Calculated properties

PBE+D3(BJ) gives Cs2CdCl2F2 (space group I4/mmm) a formation enthalpy of -2.3 eV/atom.

PBE predicts that YSc2N3 (space group I4/mmm) (remark: doubtful: it includes the strain energy of another functional's geometry) has a formation enthalpy of -1.8 eV/atom.

r²SCAN gives BaSrSbVO6 (space group Pm) (remark: doubtful: it includes the strain energy of another functional's geometry) a formation enthalpy of -2.5 eV/atom.

WC gives TaVN2 (space group Cm) (remark: doubtful: it includes the strain energy of another functional's geometry) a formation enthalpy of -1.2 eV/atom.

Measurements on PbCl2 (C23, Pnma) find a formation enthalpy of -359.4 kJ/mol (298.15 K). MACE-MPA-0 (machine-learned potential) gives PbCl2 (space group Fm-3m) a formation enthalpy of -1.3 eV/atom.

PBEsol gives anti-CdI2-type Ti2O (space group P-3m1) a formation enthalpy of -1.9 eV/atom.

PBEsol predicts that Sr2CaAsBr3 (space group P4/mmm) has a formation enthalpy of -1.9 eV/atom.

LDA predicts that MnFe2CoNi2 (space group P2/m) (remark: doubtful: it includes the strain energy of another functional's geometry) has a formation enthalpy of 0.2 eV/atom.

LDA gives a 2D slab of WMoS2Se2 (space group Cm) (1L) (remark: doubtful: it includes the strain energy of another functional's geometry) a formation enthalpy of -0.8 eV/atom.

PBEsol gives AuCuSnBi (space group Pmm2) (remark: doubtful: it includes the strain energy of another functional's geometry) a formation enthalpy of 0.0 eV/atom.

Experimentally, MgO (Fm-3m) has a formation enthalpy of -601.7 kJ/mol (298 K, coarse-crystalline). MACE-MPA-0 (machine-learned potential) gives h-MgO (space group P6_3/mmc) a formation enthalpy of -2.8 eV/atom.

PET-OMat-S (machine-learned potential) predicts that InGaAlP3 (space group Imm2) has a formation enthalpy of -0.4 eV/atom.

PBE+D4 predicts that ordered Ga0.6Al0.4P (space group Cm) (remark: doubtful: it includes the strain energy of another functional's geometry) has a formation enthalpy of -0.5 eV/atom.

r²SCAN predicts that FeB-type YNi (space group Pnma) (remark: doubtful: it includes the strain energy of another functional's geometry) has a formation enthalpy of -0.4 eV/atom.

PBE+D3(BJ) predicts that a 2D slab of TiSn2Se6 (space group C2/m) (1L) has a formation enthalpy of -0.5 eV/atom.

r²SCAN predicts that Sc2GeSiO7 (space group Cm) (remark: doubtful: it includes the strain energy of another functional's geometry) has a formation enthalpy of -3.1 eV/atom.

As measured, SnSe (SOL-B) has a formation enthalpy of -22.6 kcal/mol (298 K). BLYP gives rock-salt SnSe (space group Fm-3m) (remark: doubtful: it includes the strain energy of another functional's geometry) a formation enthalpy of -0.4 eV/atom.

PBE gives PtNiSi2 (space group Pmn2_1) a formation enthalpy of -0.6 eV/atom.

Experiment gives Ag2Te (P21/c) a formation enthalpy of -37.3 kJ/mol, or -0.129 eV per atom. PET-OMat-S+D3(BJ) (machine-learned potential) predicts that beta-Ag2Te (space group P2_1/c) has a formation enthalpy of 0.0 eV/atom.

Experiment gives Ga7Te10 (R32) a formation enthalpy of -958 kJ/mol (relying on a tabulated enthalpy of Ga₂Te₃, at 298 K, by the electromotive force method). PBE gives Ga7Te10 (space group R32) a formation enthalpy of -0.3 eV/atom.

PBEsol gives ordered Hf0.5Ti0.5Si2 (space group F222) a formation enthalpy of -0.6 eV/atom.

r²SCAN gives NbSiC2 (space group P3m1) (remark: doubtful: it includes the strain energy of another functional's geometry) a formation enthalpy of -0.1 eV/atom.

PBEsol predicts that CuGaS2 (space group P3m1) has a formation enthalpy of -0.5 eV/atom.

In the lab, LiNbO3 (rhombohedral, R3c) shows a formation enthalpy of -1342 kJ/mol (powder, 298 K, oxide melt solution calorimetry with thermochemical cycle). LAK gives ilmenite LiNbO3 a formation enthalpy of -2.7 eV/atom.